First-principles data

| compound | symmetry | system | functional | remark | result | observed |
|---|---|---|---|---|---|---|
| ZrV₆N₇ | R-3, no. 148 | - | DFT (PBEsol) | - | volume 9.0 Å³ per atom | - |
| SnSiGe2 | Cm | +2% biaxial strain in the (001) plane | r2SCAN meta-GGA | - | energy relative to the unstrained cell 8.161 meV/atom; mean in-plane stress, positive in tension 2.660 GPa | - |
| Sr₂ZrNbO₆ | P4/mmm, no. 123 | lattice fixed to that of Sr₂TiNbO₆ | PBE+U | - | density of states within about 0.2 eV of the Fermi level 0.199 states/eV per atom | - |
| Sn₃SO₆ | Cmcm, no. 63 | under 2 GPa | HSE06@PBE | - | calculated band gap 2.92 eV | - |
| InGa₅As₆ | P3m1, no. 156 | - | DFT (PBEsol) | - | formation energy -0.27 eV per atom | - |
| half-Heusler HfNiSn | F-43m | -3% uniaxial strain along [111] | optB88-vdW | without LO-TO splitting | highest zone-center phonon 219 cm⁻¹ | - |
| Pd₂GeSi | Pmn2₁, no. 31 | (001) plane strained biaxially by +0.75% | r2SCAN meta-GGA | - | volume 15.6 Å³ per atom | - |
| Ba2CoS2Br2 | I4/mmm | spins alternating (110) planes | DFT (PBE) | - | volume 28.1 Å³ per atom | - |
| LaPd5 | P6/mmm | - | r2SCAN meta-GGA | - | volume 18.5 Å³ per atom | volume 17.97 Å³/atom (diffraction) |
| LaTaP2I2 | R-3m | - | DFT (PBE) | - | calculated band gap 0.00 eV | - |
| Ba5Cl2Br8 | P4/n | - | PET-OMAD-S (machine-learned potential) | - | lowest optical phonon at the zone centre (negative if imaginary) 37.62 cm⁻¹ | - |
| Mg₄SSe₂Te | Cm, no. 8 | - | r2SCAN meta-GGA | doubtful | hole mass (harmonic mean over directions) 0.687 m_e | - |
| NaCl-type ZrAs | - | - | PET-OMat-S (machine-learned potential) | - | shear modulus (Hill average) 43.99 GPa; Young's modulus (Hill average) 117.9 GPa; elastic constant C11 278.1 GPa; elastic constant C12 44.77 GPa; elastic constant C44 19.69 GPa | - |
| Cs3As | Fm-3m | at 2 GPa | PW91 | - | calculated smallest direct gap 1.828 eV | - |
| HfWO₄ | P2₁, no. 4 | - | DFT (PBE) | - | lattice constant a 5.080 Å; lattice constant b 5.041 Å; lattice constant c 5.328 Å; density 10.62 g/cm³; mean distance to the nearest neighbour 2.069 Å; β of the conventional cell 102.2 ° | - |
| In₃Ga₂As₅ | Cm, no. 8 | - | SCAN | - | calculated band gap 0.00 eV | - |
| Ge₅Si₃ | P3m1, no. 156 | - | r2SCAN meta-GGA | - | lattice constant a 3.936 Å; lattice constant c 25.85 Å; density 4.284 g/cm³; mean distance to the nearest neighbour 2.401 Å; shortest distance from Si to its first shell of neighbours 2.355 Å; longest distance from Si to its first shell of neighbours 2.420 Å | - |
| Pt3Ge3BC | Amm2 | - | MACE-MPA-0 (machine-learned potential) | without LO-TO splitting | highest zone-center phonon 695 cm⁻¹ | - |
| SnPtS₄ | - | 2D sheet, in-plane εxx = εyy = +3.6% | DFT (PBE) | - | ionization energy 6.27 eV | - |
| RbNaH₂O₂ | Pm, no. 6 | (001) plane strained biaxially by +1% | DFT (PBE) | - | lowest optical phonon at the zone centre (negative if imaginary) 71.87 cm⁻¹ | - |
| trigonal Te | - | - | DFT (PBEsol) | - | volume 31.7 Å³ per atom | volume 33.77 Å³/atom (diffraction) |
| In₂GaAlAs₄ | Pmm2, no. 25 | [100]–[001] shear strain: +1.2% | SCAN | - | calculated band gap 0.32 eV | - |
| PdPt₃S₃Te | Pm, no. 6 | - | HSE06 hybrid DFT | - | calculated smallest direct gap 0.930 eV | - |
| Mg2PbPBr3 | P4/mmm | - | PBE+D3 | - | density of states within about 0.2 eV of the Fermi level 0.122 states/eV per atom | - |